First-principles data

wurtzite BeO [P63mc] / r2SCAN+D3 (remark: of the electrons alone, at long wavelengths) / refractive index 1.72 / birefringence 0.0160 [expt.: refractive index = 1.72 (hexagonal, at 589 nm), size of the birefringence = 0.015 (bromellite, at 589 nm)]
alpha′-Ga₂S₃ [Cc] / revPBE (remark: the highest polar mode's) / TO phonon at Γ 379 cm⁻¹ [expt.: Ga2S3 (γ, F-43m): zone-centre TO phonon = 9.45 THz, or 315 cm⁻¹ (298 K, infrared reflectivity)]
orthoferrite FeYbO₃ / PBE+U / volume 11.4 Å³ per atom [expt.: volume = 11.01 Å³/atom (diffraction)]
NdVO4 [I41/amd] / r2SCAN+D3 (remark: the highest of several in any direction) / LO phonon at Γ 960 cm⁻¹
WMnO₄ [P2/c] / B3LYP (remark: without LO-TO splitting) / highest zone-center phonon frequency 878 cm⁻¹ [expt.: highest zone-centre phonon = 885 cm⁻¹ (wolframite, highest Raman-active mode (Ag); infrared modes not listed, Raman spectroscopy)]
dhcp La / revTPSS / lattice constant a 3.710 Å / lattice constant c 11.872 Å [expt.: a = 3.77, c = 12.16 Å (α hcp)]
Ga₃SmK₃B₁₂S₁₂I [P6₃22] / r2SCAN0 / volume 20.9 Å³ per atom [expt.: volume = 21.05 Å³/atom (293 K, diffraction)]
YCd₄O₁₀B₃ [Cm], based on the r2SCAN crystal structure / DFT-HSE06 / theoretical band gap 3.73 eV